cadmium mercury manganese oxide CdHg2Mn2O5 (R3m, No. 160); r2SCAN meta-GGA; volume 15.3 Å³ per atom
stannite-type Cu2ZnSiTe4, -1.5% axial strain in the [110] direction; DFT (PBEsol); energy relative to the unstrained cell 1.327 meV/atom; uniaxial stress, positive in tension -1.097 GPa
hafnium molybdate (HfMo2O8) (P-3m1, No. 164); vdW-DF (remark: doubtful: it relaxed to a cell whose proportions differ from the given one's by over 8%); mean electron effective mass 0.95 electron masses
T2-MgAl2C2; HSE06 hybrid DFT; calculated smallest direct gap 3.877 eV
Sb4Se3 (Pnma), at 2 GPa; N12-SX; calculated smallest direct gap 1.323 eV
indium monobismuthide (InBi) (P4/nmm, No. 129), +0.75% shear deformation between [100] and [001]; WC; density of states within about 0.2 eV of the Fermi level 0.272 states/eV per atom; mean Fermi velocity 6.580 10⁵ m/s
intermetallic NiCu3 (Pm-3m, No. 221), keeping the PtCu3 lattice; DFT (PBEsol); density of states within about 0.2 eV of the Fermi level 0.703 states/eV per atom; mean Fermi velocity 3.784 10⁵ m/s; largest spin moment on one atom 0.000 μB; Drude plasma energy (mean over directions) 5.633 eV; resistivity times mean free path, ρλ (mean over directions) 8.336 10⁻¹⁶ Ω m²
intermetallic Pt2AuMg3 (P4/mmm, No. 123), at 3 GPa; CHGNet 0.3.0 (machine-learned potential) (remark: doubtful: it relaxed to a cell whose proportions differ from the given one's by over 8%); volume 16.2 Å³ per atom
magnesium thorium bromide MgThBr6 (P-31m, No. 162); r2SCAN+D3(BJ); formation energy -2.01 eV per atom
Ga4N3As (P3m1, No. 156), -3% axial strain in the [1-100] direction; MVS; calculated band gap 0.00 eV
manganese disilicide (MnSi2) (Fm-3m, No. 225); OFR2; formation energy -0.08 eV per atom
Ca2Pd3Si (R-3m), +2% biaxial strain in the (11-20) plane; PET-OMat-S (machine-learned potential); lowest optical phonon at the zone centre (negative if imaginary) 78.89 cm⁻¹
ScSi2TaO8 (I-4, No. 82); PET-OMAD-S (machine-learned potential) (remark: without LO-TO splitting); highest zone-center phonon frequency 879 cm⁻¹
intermetallic Sr2PtCu3 (R-3m, No. 166); r2SCAN meta-GGA; density 8.132 g/cm³; mean distance to the nearest neighbour 2.865 Å; lattice constant a 5.468 Å; lattice constant c 13.27 Å; mean distance from the Cu site to its 6 nearest neighbours 2.728 Å
intermetallic Ta3Sn (Pm-3n, No. 223); r2SCAN meta-GGA; volume 18.6 Å³ per atom [lab value: volume = 18.36 Å³/atom (diffraction)]
diindium sulfide (In2S) (P-3m1, No. 164); r2SCAN meta-GGA; density of states within about 0.2 eV of the Fermi level 0.283 states/eV per atom; mean Fermi velocity 8.494 10⁵ m/s